EuMg2Sb2 (space group P-3m1); LAK; cell length a: 4.750 Å; c-axis length: 7.820 Å [experiment: a = 4.686, c = 7.723 Å (trigonal CaAl2Si2-type, 300 K, powder XRD)]
ScRh3 (space group Pm-3m); HSEsol; cell length a: 3.849 Å [experiment: a = 3.903 Å (polycrystal)]
monoclinic B2S3 (space group P21/c); r2SCAN0; E_f: -0.51 eV atom⁻¹ [experiment: formation enthalpy = -60.3 kcal/mol (298.15 K, crystalline)]
B32 LiIn; revPBE; cell volume per atom: 21.3 Å^3/atom [experiment: volume = 19.53 Å³/atom (diffraction)]
rhombohedral TiF3 (space group R-3c); HSEsol; cell length a: 5.520 Å; c-axis length: 13.528 Å [experiment: a = 5.426, c = 13.634 Å (VF3 type)]
epsilon-FeSi (space group P2_13); r2SCAN-L (remark: without LO-TO splitting); ω_max(Γ): 475 cm⁻¹ [experiment: highest zone-centre phonon = 436 cm⁻¹ (cubic B20, Raman scattering)]
NiSO4·H2O (space group C2/c); PBE0, Reuss's bound, as under hydrostatic pressure; bulk modulus B: 59 GPa [experiment: bulk modulus = 60 GPa (monoclinic kieserite type (alpha), high-pressure crystallography)]
Ba2B6O9(OH)4 (space group P2_1); PBE; cell volume per atom: 10.3 Å^3/atom [experiment: volume = 9.86 Å³/atom (296 K, diffraction)]
CrF2 (space group P2_1/c); r2SCAN; E_f: -2.72 eV atom⁻¹ [experiment: formation enthalpy = -757 kJ/mol (298 K)]
AlB2-type MnB2 (space group P6/mmm); SCAN; E_f: -0.31 eV atom⁻¹ [experiment: formation enthalpy = -94.1 kJ/mol (hexagonal, 298.15 K)]
rock salt SrSe; HSEsol; polycrystalline shear modulus G: 30.6 GPa; polycrystalline Young's modulus E: 75.5 GPa; isotropic Poisson's ratio: 0.232; c11: 109 GPa; c12: 15.6 GPa; c13: 15.6 GPa
Gd5Si3 (space group P6_3/mcm); PBE+D3; spin magnetic moment of Gd: 7.16 Bohr magnetons
tetragonal WSi2; r2SCAN; c33: 586 GPa; c44: 220 GPa; c66: 217 GPa [experiment: C33 = 552.3 GPa, C44 = 211.6 GPa, C66 = 217.5 GPa]
Th3P4-type La3Te4; PBE0; Debye temperature TD: 171 K [experiment: Debye temperature = 205 K (calorimetric, low-temperature heat capacity)]
Pb5Ge3O11 (space group P3); PBEsol; c33: 82.8 GPa; c44: 18.6 GPa; c66: 19.6 GPa [experiment: C33 = 93 GPa (298 K, ultrasonic pulse superposition), C44 = 22.4 GPa (298 K, ultrasonic pulse superposition), C66 = 21.1 GPa (298 K, ultrasonic)]
C15 HfCo2 (space group Fd-3m); r2SCAN; E_coh: 5.56 eV atom⁻¹
GdPd (space group Cmcm); r2SCAN+D4; E_f: -0.84 eV atom⁻¹ [experiment: formation enthalpy = -165 kJ/mol (298 K, high temperature calorimetry)]
AgBiP2Se6 (space group R-3), based on the r²SCAN-rVV10 crystal structure; DD-r2SCANH with spin-orbit coupling; theoretical minimum direct energy gap: 1.75 eV [experiment: smallest direct gap = 1.67 eV (20 K, micro-thermoreflectance)]
L10 FePt (space group P4/mmm); AM05; cell length a: 2.706 Å; c-axis length: 3.622 Å [experiment: a = 2.722, c = 3.7 Å]
antimonselite (Sb2Se3); vdW-DF-cx; sound velocity, longitudinal: 2.94 km s⁻¹; transverse speed of sound: 1.62 km s⁻¹; Debye temperature TD: 176 K [experiment: Debye temperature = 240 K (orthorhombic)]
K2NiF4-type Ba2ZrS4, based on the r²SCAN-rVV10 crystal structure; HLE17; theoretical energy gap: 0.92 eV
monoclinic Cu2GeS3; r2SCAN+rVV10; E_f: -0.41 eV atom⁻¹ [experiment: formation enthalpy = -213.7 kJ/mol (298 K, EMF with Cu4RbCl3I2 solid electrolyte)]
triphylite (LiFePO4); r2SCAN+rVV10; spin magnetic moment of Fe: 3.38 Bohr magnetons [experiment: ordered moment = 3.8 μB (olivine, for Fe, neutron diffraction)]
cubic CaZrO3 (space group Pm-3m); LAK; cell length a: 4.138 Å [experiment: a = 4.02 Å (diffraction)]
LiZnPO4 (space group Cc); BLYP; high-frequency dielectric constant: 2.64
xenotime HoPO4; r2SCAN0 (remark: 4f levels left out); theoretical minimum direct energy gap: 9.41 eV
rock salt PbTe (space group Fm-3m); r2SCAN-L; cell length a: 6.556 Å [experiment: a = 6.452 Å (300 K)]
corundum-type Mg4Ta2O9 (space group P-3c1), r2SCAN-optimized structure; CAM-B3LYP; theoretical energy gap: 9.19 eV
BeBr2 (space group Ibam); OFR2; E_f: -1.05 eV atom⁻¹ [experiment: formation enthalpy = -369.7 kJ/mol (298 K)]
galena (PbS); r2SCAN; high-frequency dielectric constant: 14.0 [experiment: electronic permittivity = 17.2]
C14 Laves phase TiCr2; rVV10; cell volume per atom: 13.6 Å^3/atom [experiment: volume = 14.05 Å³/atom (diffraction)]
zinc blende CuF; r2SCAN; cell length a: 4.779 Å